revTPSS predicts that InPt2Sc3 (P4/mmm) (remark: doubtful: it includes the strain energy of another functional's geometry) has a formation energy from the elements of -0.93 eV atom⁻¹.
r2SCAN+D3(BJ) predicts that PtS6SnZr (P3m1) (+1% biaxial strain in the (0001) plane) has an average volume per atom of 21.6 A^3/atom.
DFT-r2SCAN predicts that PSeSiTeY4 (Imma) (C2/m order with 100% unlike pairs) has a ρ of 5.045 g/cm^3, a mean nearest-neighbour (NN) spacing of 2.902 Å, a lattice parameter a of 8.312 Å, a cell parameter along the b axis of 11.79 Å and a lattice constant c of 8.347 Å.
BEEF-vdW gives AgHf2N3 (P-3m1) an electron effective mass of 0.51 m0.
CHGNet 0.3.0+D3(BJ) (machine-learned potential) predicts that Bi2Se2Te (R3m) (+1% biaxial strain in the (0001) plane) (remark: doubtful: it relaxed to a cell whose proportions differ from the given one's by over 8%) has an average volume per atom of 29.5 A^3/atom. Experiment gives unstrained Bi2Se2Te (R-3m) a volume of 29.43 Å³/atom (diffraction).
DFT-r2SCAN predicts that Ni3GeSi2 (Pmm2) (+6.75% shear strain between [001] and [100]) has a density of states within about 0.4 eV of the Fermi energy of 0.288 states/eV per atom, a strain energy of 19.46 meV per atom and a shear stress component of 7.625 GPa.
PET-OMAD-S+D3(BJ) (machine-learned potential) gives C40H60N2O6 (P-1) (at 1 GPa) (remark: without LO-TO splitting) an ω_max(Γ) of 3142 cm⁻¹.
DFT-r2SCAN gives Ge4IrNi4PdSi2 (I4mm) (+1.6% biaxial strain in the (100) plane) an average volume per atom of 14.0 A^3/atom.